crystal  space group  case  functional  result  experiment
zinc-blende ZnS  -  (110)-oriented surface, 7.7 Å slab  DFT (PBE)  ionization energy 6.10 eV  ionisation energy = 7.5 eV ((110) face, photoemission)
CsZnBr3  P63/mmc  -  DFT (PBE)  volume 34.0 Å³/atom  -